DFT results

optB88-vdW run on HfNbCN [No. 109] finished: average DOS within approximately ±0.2 eV of the Fermi level = 0.308 states/eV per atom
PBEsol run on chalcopyrite AgTlSe2 [No. 122] finished: heat of formation = -0.1 eV per atom
PBEsol run on Ca2Pt2Ga [No. 71] (remark: without LO-TO splitting) finished: highest optical phonon frequency at Γ = 227 cm^-1
PET-OMAD-S (machine-learned potential) run on Ta2Co [No. 140], +1% biaxial strain in the (110) plane finished: volume = 15 Å³/atom [experiment: unstrained Ta2Co (I4/mcm): volume 15.49 Å³/atom (diffraction)]
HSE03 run on Sc6TeSe12 [No. 148] finished: calculated energy gap = 0.0 eV
SevenNet-l3i5 (machine-learned potential) run on ordered SrTe0.25Se0.75 [No. 166] finished: C44 = 25.13 GPa, ν_VRH = 0.284, longitudinal acoustic velocity (polycrystalline average) = 3.730 km s⁻¹, speed of sound (shear waves, polycrystal) = 2.048 km s⁻¹, Debye temperature derived from elastic moduli = 212.2 K
LDA run on ordered MgS0.25Te0.75 [No. 25] (remark: doubtful: it includes the strain energy of another functional's geometry) finished: heat of formation = -1.0 eV per atom
PBEsol run on CrB4 [No. 71], +0.8% uniaxial strain along [100] (remark: without LO-TO splitting) finished: highest optical phonon frequency at Γ = 958 cm^-1
r2SCAN run on PdAuCu [No. 107] finished: volume = 15 Å³/atom
r2SCAN run on Co3SiAl2 [No. 123] (remark: without LO-TO splitting) finished: highest optical phonon frequency at Γ = 408 cm^-1
AM05 run on MnZn12 [No. 204] finished: average DOS within approximately ±0.4 eV of the Fermi level = 0.409 states/eV per atom, electron spin polarization in an energy window around E_F = -10.13 %, largest on-site spin moment = 2.301 Bohr magnetons
HSE06 run on Ag3Au5 [Amm2] finished: calculated energy gap = 0.0 eV
LDA run on KNaMg2As2 [No. 99] (remark: without LO-TO splitting) finished: highest optical phonon frequency at Γ = 307 cm^-1
SevenNet-0 (machine-learned potential) run on K3SbSe3 [R3m] (remark: without LO-TO splitting) finished: highest optical phonon frequency at Γ = 187 cm^-1
LDA run on LiSrP [No. 187], +1.2% biaxial strain in the (11-20) plane (remark: without LO-TO splitting) finished: highest optical phonon frequency at Γ = 446 cm^-1
HSE06 run on ScLu2TaO7 [Cmcm] finished: calculated energy gap = 4.7 eV
PET-MAD-S 1.6 (machine-learned potential) run on In5P2AsSb2 [No. 160] finished: heat of formation = -0.3 eV per atom
SevenNet-0 (machine-learned potential) run on PdRuF6 [No. 148], +1% biaxial strain in the (0001) plane, other dimensions held (remark: without LO-TO splitting) finished: highest optical phonon frequency at Γ = 502 cm^-1
PBEsol+D3(BJ) run on BeHgSi2P4 [No. 82] finished: calculated energy gap = 1.2 eV
r2SCAN run on CuSnF6 [No. 2], -3% uniaxial strain along [010] finished: volume = 13 Å³/atom [experiment: unstrained CuSnF6 (P-1): volume 13.44 Å³/atom (diffraction)]
r2SCAN+SOC run on TiSi4TaC6 [No. 156], +2.4% biaxial strain in the (10-10) plane finished: total energy per atom referenced to zero strain = 18.37 meV per atom, mean in-plane stress (negative in compression) = 10.38 GPa
WC run on NaAgGa2O4 [No. 166], 1 + 1 superlattice finished: onset energy of strong light absorption (abs. coeff. 10/μm) = 2.948 eV, R(589 nm) = 19.06 %, real part of the complex refractive index at 589 nm = 2.540, imaginary part of the refractive index at 589 nm = 0.142, real part of the complex refractive index at 193 nm = 1.635, imaginary part of the refractive index at 193 nm = 0.555
PBEsol run on MgZn2S3 [No. 156] finished: lowest optical-branch frequency at the BZ center (negative for an imaginary mode) = 37.90 cm^-1
PET-OMat-S (machine-learned potential) run on PdAuAgSn [I-4m2] (remark: doubtful: it relaxed to a cell whose proportions differ from the given one's by over 8%) finished: C44 = 38.28 GPa, ν_VRH = 0.433, longitudinal acoustic velocity (polycrystalline average) = 3.195 km s⁻¹, speed of sound (shear waves, polycrystal) = 1.096 km s⁻¹, Debye temperature derived from elastic moduli = 140.6 K